Calculated properties

NaS4I in I41/amd / MACE-MPA-0 (machine-learned potential) / formation energy from the elements -0.12 eV/atom
ordered Sc0.5Ga0.5YN2 in R-3m / AM05 (remark: doubtful: it includes the strain energy of another functional's geometry) / formation energy from the elements -1.56 eV/atom
half-Heusler SnAuMg / DFT-LDA / formation energy from the elements -0.53 eV/atom
RuWSi in F-43m / r2SCAN meta-GGA / formation energy from the elements -0.20 eV/atom
ordered K0.25Na0.75I in Pm-3m / GGA-PBE / formation energy from the elements -1.40 eV/atom
TiWN in I41md / GGA-PBEsol / formation energy from the elements -0.89 eV/atom
TiRu2Ta in P4/mmm / GGA-PBE / formation energy from the elements -0.52 eV/atom
Ga3N2Sb in I-4m2 / GGA-PBEsol / formation energy from the elements -0.14 eV/atom
Pd2CuIn in P-6m2 / r2SCAN meta-GGA / formation energy from the elements -0.16 eV/atom
Ga2AlSbAs2 in I-4m2 / PET-OMat-S (machine-learned potential) / formation energy from the elements -0.29 eV/atom
ordered Cd0.5Hg0.5S in P-4m2 / GGA-PBEsol / formation energy from the elements -0.39 eV/atom
tetragonal Cu2BaS2 / GGA-PBE / formation energy from the elements -1.00 eV/atom
NbZr2CN2 in P3m1 / r2SCAN meta-GGA / formation energy from the elements -1.49 eV/atom
CdK4As2 in R-3m / PET-MAD-S 1.6 (machine-learned potential) / formation energy from the elements -0.57 eV/atom
InCu2Ag in P-6m2 / GGA-PBE / formation energy from the elements 0.18 eV/atom
ordered AlAs0.25P0.75 in P-4m2 / GGA-PBEsol / formation energy from the elements -0.53 eV/atom
Al2RhTi in P-6m2 / GGA-PBEsol / formation energy from the elements -0.52 eV/atom
ordered Hf0.5Zr0.5C in R-3m / DFT-LDA (remark: doubtful: it includes the strain energy of another functional's geometry) / formation energy from the elements -0.98 eV/atom
TaRb3O8 in I-42m / r2SCAN meta-GGA / formation energy from the elements -1.60 eV/atom
AlTaCN in P3m1 / optB86b-vdW / formation energy from the elements -0.59 eV/atom
A15 IrV3 / GGA-PBEsol / formation energy from the elements -0.51 eV/atom
rock-salt CdS / PET-OMAD-S (machine-learned potential) / formation energy from the elements -0.55 eV/atom; vs observed: CdS (P63mc): formation enthalpy -161.9 kJ/mol, or -0.839 eV/atom (single crystal, 298 K)
LiPd2Hf in Fm-3m / DFT-LDA / formation energy from the elements -0.64 eV/atom
zinc-blende CdSe in F-43m / GGA-PBEsol / formation energy from the elements -0.56 eV/atom; vs observed: CdSe (P63mc): formation enthalpy -143 kJ/mol (298 K, experimental value quoted from handbooks)